Q: What does PBEsol give for PtSe (space group P63/mmc)?
A: The atomic volume is 18.3 Å³ per atom.

Task: estimate the GW (G₀W₀@PBE) result for ordered Ga0.5Al0.5BN2 (space group Amm2).
Answer: calculated direct gap Eg,dir 4.527 eV

Q: What does r2SCAN give for ordered Mg0.5Cd1.5CuO3 (space group P3m1)?
A: The average DOS within approximately ±0.4 eV of the Fermi level is 0.273 states/eV per atom.

Q: What does PET-OMat-S (machine-learned potential) give for Ti2CrN3 (space group P-3m1)?
A: The elastic stiffness c44 is 147.1 GPa, the isotropic Poisson ratio (VRH) is 0.266, the polycrystalline longitudinal sound velocity is 8.565 km s⁻¹, the polycrystalline transverse sound velocity is 4.839 km s⁻¹ and the Debye temperature ΘD from the average sound velocity is 761.4 K.

Task: estimate the PBE result for Cl3RbV (space group P63/mmc) (+0.75% biaxial strain in the (0001) plane).
Answer: maximum spin magnetic moment on a single atom 2.606 Bohr magnetons, strain energy Es 0.130 meV atom⁻¹ and average in-plane stress (σxx + σyy)/2 (tensile > 0) 0.240 GPa
Experimentally, unstrained Cl3RbV (P63/mmc) has an ordered moment of 2.31 μB (for V, neutron diffraction).

Q: What does GFN1-xTB (tight binding) give for Al5P3As2 (space group R3m) (+1% uniaxial strain along [0001])?
A: The atomic volume is 21.6 Å³ per atom.

Q: What does optB86b-vdW+U give for CdMn3Se4 (space group P3m1) (+2.4% biaxial strain in the (0001) plane)?
A: The magnetic moment is 1.88 μ_B/atom.

Q: What does GFN1-xTB (tight binding) give for ordered Sn0.1Si0.4Ge0.5 (space group Cm) (+1.6% uniaxial strain along [001])?
A: The strain energy Es is 2.101 meV atom⁻¹ and the uniaxial tensile stress (negative in compression) is 1.758 GPa.

Task: estimate the PBE+D3(BJ) result for PdPt3Te4 (space group Cm) (-1% biaxial strain in the (010) plane).
Answer: average DOS within approximately ±0.2 eV of the Fermi level 0.509 states/eV per atom, strain energy Es 1.489 meV atom⁻¹ and average in-plane stress (σxx + σyy)/2 (tensile > 0) -1.155 GPa

Q: What does rSCAN give for Mo2O8Zr (space group P-3m1) (-1.5% biaxial strain in the (0001) plane)?
A: The calculated direct gap Eg,dir is 3.568 eV.

Q: What does WC give for epsilon-FeSi?
A: The E_form is -0.57 eV atom⁻¹.
Experiment gives it a formation enthalpy of -80.33 kJ/mol, or -0.4163 eV/atom (298 K).

Task: estimate the PBEsol result for ordered Mg0.25Cd0.25Zn0.5S (space group P3m1).
Answer: E_form -0.91 eV atom⁻¹

Task: estimate the vdW-DF-cx result for AgCo2Cu2 (space group R3m) (remark: doubtful: it includes the strain energy of another functional's geometry).
Answer: E_form 0.29 eV atom⁻¹

Task: estimate the HSE06@PBE result for a two-dimensional (2D) nanosheet of BiSbTe3.
Answer: ionization potential 5.24 eV

Q: What does MACE-MPA-0 (machine-learned potential) give for O6Pb2SnTi (space group Fm-3m)?
A: The atomic volume is 13.3 Å³ per atom.

Q: What does LDA give for Cd4GaNi5 (space group P4/m)?
A: The average DOS within approximately ±0.2 eV of the Fermi level is 0.591 states/eV per atom.

Task: estimate the PW91 result for ordered Ta0.4Nb0.6C (space group Immm) (remark: doubtful).
Answer: average DOS within approximately ±0.2 eV of the Fermi level 0.345 states/eV per atom

Q: What does PBE give for a sheet of Ti2Pt2S4Te3Se (on the lattice of Sn2Pt2S4Te3Se) (remark: doubtful)?
A: The work function is 4.98 eV.

Q: What does PBE give for D022 Al3Ta (-1% uniaxial strain along [001]) (remark: without LO-TO splitting)?
A: The top zone-centre optical mode is 349 cm⁻¹.

Q: What does LDA give for Fe5MnSe6 (space group P-3m1) (+2.4% biaxial strain in the (0001) plane)?
A: The strain perpendicular to the (0001) plane is -2.865 %.

Task: estimate the PW91 result for TiNbAlC (space group P-3m1).
Answer: calculated bandgap energy 0.00 eV

Task: estimate the r2SCAN result for InGaAl2O6 (space group R3).
Answer: calculated direct gap Eg,dir 3.772 eV

Q: What does PET-OMat-S (machine-learned potential) give for rocksalt CV (-1% biaxial strain in the (001) plane)?
A: The strain energy Es is 3.758 meV atom⁻¹ and the average in-plane stress (σxx + σyy)/2 (tensile > 0) is -6.741 GPa.

Q: What does revTPSS give for CaGe2 (space group I4/mmm)?
A: The atomic volume is 21.6 Å³ per atom.